According to HSE06 hybrid DFT, In2Ga2AlAs5 [I-4m2] has a theoretical widest band gap in the vicinity of the Fermi level of 1.081 eV and a theoretical E<sub>LUMO</sub> − E<sub>HOMO</sub> of 1.081 eV.
In experiments on undoped GaInO3 (β-Ga2O3 type, C2/m), the band gap is 3.3 eV (approximate). At the DFT (PBEsol) level, substitutional scandium on the gallium site (Sc<sub>Ga</sub>) in hexagonal GaInO<sub>3</sub> (substitution level 1/6) shows a theoretical widest band gap in the vicinity of the Fermi level of 1.768 eV and a theoretical E<sub>LUMO</sub> − E<sub>HOMO</sub> of 1.768 eV.
According to r2SCAN meta-GGA, substitutional aluminum on the magnesium site (Al<sub>Mg</sub>) (site 1 of 3) in Ga<sub>2</sub>Mg<sub>3</sub>O<sub>8</sub>Sn [Cm] (substitution level 1/6) has a theoretical widest band gap in the vicinity of the Fermi level of 2.792 eV and a theoretical E<sub>LUMO</sub> − E<sub>HOMO</sub> of 0.000 eV.
At the HSE06 hybrid DFT level, substitutional lead on the niobium site (Pb<sub>Nb</sub>) in Mg<sub>3</sub>Nb<sub>6</sub>O<sub>11</sub> [P-3m1] (substitution level 1/12) (remark: doubtful: the run may have ended in a false, metastable or unconverged electronic or spin state) shows a theoretical widest band gap in the vicinity of the Fermi level of 0.289 eV, a theoretical E<sub>LUMO</sub> − E<sub>HOMO</sub> of 0.000 eV, a total spin magnetic moment of the cell of 0.500 Bohr magnetons and a largest local spin magnetic moment μ<sub>spin</sub> of 0.075 Bohr magnetons.
At the HSE06 hybrid DFT level, substitutional germanium on the arsenic site (Ge<sub>As</sub>) (site 1 of 2) in As<sub>3</sub>Ga<sub>2</sub>In<sub>2</sub>P [C2] (substitution level 1/12) (remark: doubtful: the k-mesh, or the interpolation on it, may be too coarse) shows a theoretical widest band gap in the vicinity of the Fermi level of 0.879 eV.
According to r2SCAN meta-GGA, AlAsInP [I2<sub>1</sub>2<sub>1</sub>2<sub>1</sub>] has a theoretical widest band gap in the vicinity of the Fermi level of 1.736 eV and a theoretical E<sub>LUMO</sub> − E<sub>HOMO</sub> of 1.736 eV.
According to HSE06 hybrid DFT, Hg<sub>3</sub>S<sub>4</sub>Se<sub>2</sub>Zn<sub>3</sub> [Cm] has a theoretical widest band gap in the vicinity of the Fermi level of 1.196 eV and a theoretical E<sub>LUMO</sub> − E<sub>HOMO</sub> of 1.196 eV.
According to HSE06 hybrid DFT, As substituting for Sb in Cs2K2ZnSb2 [R-3m] (1 in 8) has a theoretical widest band gap in the vicinity of the Fermi level of 1.450 eV and a theoretical E<sub>LUMO</sub> − E<sub>HOMO</sub> of 1.450 eV.
At the DFT-LDA level, GeO<sub>8</sub>Si<sub>2</sub>Ti [Pm] shows a theoretical widest band gap in the vicinity of the Fermi level of 1.136 eV and a theoretical E<sub>LUMO</sub> − E<sub>HOMO</sub> of 1.136 eV.
According to vdW-DF-cx, substitutional chlorine on the tin site (Cl<sub>Sn</sub>) in antiperovskite Ca<sub>3</sub>OSn (substitution level 1/7) has a theoretical widest band gap in the vicinity of the Fermi level of 0.255 eV and a theoretical E<sub>LUMO</sub> − E<sub>HOMO</sub> of 0.000 eV.
According to r²SCAN+D3(BJ)-ATM, substitutional scandium on the zinc site (Sc<sub>Zn</sub>) in zinc tungstate (ZnWO<sub>4</sub>) [P2/c] (25% Sc-doped) has a theoretical widest band gap in the vicinity of the Fermi level of 3.318 eV and a theoretical E<sub>LUMO</sub> − E<sub>HOMO</sub> of 0.100 eV.
According to HSE06 hybrid DFT, substitutional iodine on the selenium site (I<sub>Se</sub>) in Be<sub>2</sub>SeTe [I-42d] (substitution level 1/16) has a theoretical widest band gap in the vicinity of the Fermi level of 2.774 eV and a theoretical E<sub>LUMO</sub> − E<sub>HOMO</sub> of 0.000 eV.
According to GW (G0W0 from r²SCAN), a neutral vacant selenium site (Va<sub>Se</sub>) (site 2 of 2) in SSe<sub>4</sub>Sr<sub>5</sub> [I4/mmm] (30-atom supercell) has a theoretical widest band gap in the vicinity of the Fermi level of 1.789 eV and a theoretical E<sub>LUMO</sub> − E<sub>HOMO</sub> of 1.234 eV.
When undoped LaVO4 (monoclinic monazite, P21/c) is measured, the band gap is 3.4 eV (powder, 300 K, diffuse reflectance). According to HSE06 hybrid DFT, Bi substituting for V in tetragonal LaVO4 [I41/amd] (1 in 6) has a theoretical widest band gap in the vicinity of the Fermi level of 3.430 eV and a theoretical E<sub>LUMO</sub> − E<sub>HOMO</sub> of 3.430 eV.
At the HSE06 hybrid DFT level, a neutral Ag vacancy in Ag3VS3Se [R3m] (32-atom cell) shows a theoretical widest band gap in the vicinity of the Fermi level of 1.556 eV and a theoretical E<sub>LUMO</sub> − E<sub>HOMO</sub> of 0.000 eV.
At the DD-RSH-CAM level, InAl3As4 [Pmm2] shows a theoretical widest band gap in the vicinity of the Fermi level of 2.055 eV and a theoretical E<sub>LUMO</sub> − E<sub>HOMO</sub> of 2.055 eV.
At the r²SCAN+rVV10 level, calcite-type FeBO3 [R-3c] shows a theoretical widest band gap in the vicinity of the Fermi level of 1.779 eV and a theoretical E<sub>LUMO</sub> − E<sub>HOMO</sub> of 1.779 eV.
According to r2SCAN meta-GGA, Hf<sub>3</sub>PtSe<sub>8</sub> [C2/m] has a theoretical widest band gap in the vicinity of the Fermi level of 0.536 eV and a theoretical E<sub>LUMO</sub> − E<sub>HOMO</sub> of 0.536 eV.
Experimentally, Sr2SnO4 (Cmce) has an optical gap of 4.6 eV (roughly, at an unstated temperature, by optical absorption). At the DD-PBE0 level, strontium orthostannate (Sr<sub>2</sub>SnO<sub>4</sub>) [Cmce] shows a theoretical widest band gap in the vicinity of the Fermi level of 5.640 eV and a theoretical E<sub>LUMO</sub> − E<sub>HOMO</sub> of 5.640 eV.
At the r²SCAN+D3(BJ) level, O substituting for N in Ba2NH [R3m] (1 in 7) shows a theoretical widest band gap in the vicinity of the Fermi level of 1.689 eV and a theoretical E<sub>LUMO</sub> − E<sub>HOMO</sub> of 0.000 eV.
At the HSE06 hybrid DFT level, Cd<sub>7</sub>Se<sub>8</sub>Zn [Cm] shows a theoretical widest band gap in the vicinity of the Fermi level of 1.576 eV and a theoretical E<sub>LUMO</sub> − E<sub>HOMO</sub> of 1.576 eV.
At the HISS level, K2N2O5 [P1] (remark: doubtful: the cell isn't fully relaxed) shows a theoretical widest band gap in the vicinity of the Fermi level of 5.256 eV and a theoretical E<sub>LUMO</sub> − E<sub>HOMO</sub> of 5.256 eV.
According to HSE06 hybrid DFT, BBaF<sub>5</sub> [Pmn2<sub>1</sub>] has a theoretical widest band gap in the vicinity of the Fermi level of 9.835 eV and a theoretical E<sub>LUMO</sub> − E<sub>HOMO</sub> of 9.835 eV.
In experiments on undoped ScVO4 (I41/amd), the optical gap is 3.49 eV (77 K, lowest band of the luminescence excitation spectrum). According to r²SCAN+rVV10, substitutional hafnium on the vanadium site (Hf<sub>V</sub>) in scheelite-type scandium vanadate [I4<sub>1</sub>/a] (substitution level 1/10) has a theoretical widest band gap in the vicinity of the Fermi level of 2.614 eV and a theoretical E<sub>LUMO</sub> − E<sub>HOMO</sub> of 0.000 eV.
According to M06-2X, Cd<sub>6</sub>S<sub>5</sub>Se [P-4m2] has a theoretical widest band gap in the vicinity of the Fermi level of 4.147 eV and a theoretical E<sub>LUMO</sub> − E<sub>HOMO</sub> of 4.147 eV.
At the HSE06 hybrid DFT level, substitutional zinc on the mercury site (Zn<sub>Hg</sub>) in As<sub>3</sub>BrHg<sub>2</sub> [C2/c] (substitution level 1/12) shows a theoretical widest band gap in the vicinity of the Fermi level of 1.471 eV and a theoretical E<sub>LUMO</sub> − E<sub>HOMO</sub> of 1.471 eV.
According to HISS, Se<sub>2</sub>SnZn [Pmmn] has a theoretical widest band gap in the vicinity of the Fermi level of 0.710 eV and a theoretical E<sub>LUMO</sub> − E<sub>HOMO</sub> of 0.710 eV.
According to PBE0, AsGa<sub>6</sub>InSb<sub>6</sub> [P1] has a theoretical widest band gap in the vicinity of the Fermi level of 0.494 eV and a theoretical E<sub>LUMO</sub> − E<sub>HOMO</sub> of 0.494 eV.
At the evGW@r²SCAN level, Pt substituting for Ag (site 1 of 2) in Ag2SiS3 [Cc] (1 in 12) (remark: doubtful) shows a theoretical widest band gap in the vicinity of the Fermi level of 1.379 eV and a theoretical E<sub>LUMO</sub> − E<sub>HOMO</sub> of 1.379 eV.
According to ωB97X, wolframite-type indium niobate has a theoretical widest band gap in the vicinity of the Fermi level of 9.900 eV and a theoretical E<sub>LUMO</sub> − E<sub>HOMO</sub> of 9.900 eV.
According to HSE06+D3(BJ), a neutral vacant selenium site (Va<sub>Se</sub>) (site 6 of 6) in GeS<sub>2</sub>Se<sub>6</sub>Sn<sub>3</sub> [P3m1] (36-atom supercell) has a theoretical widest band gap in the vicinity of the Fermi level of 1.067 eV and a theoretical E<sub>LUMO</sub> − E<sub>HOMO</sub> of 1.067 eV.
At the HSE06 hybrid DFT level, Cs3Na3As2 [R-3m] shows a theoretical widest band gap in the vicinity of the Fermi level of 0.770 eV and a theoretical E<sub>LUMO</sub> − E<sub>HOMO</sub> of 0.770 eV.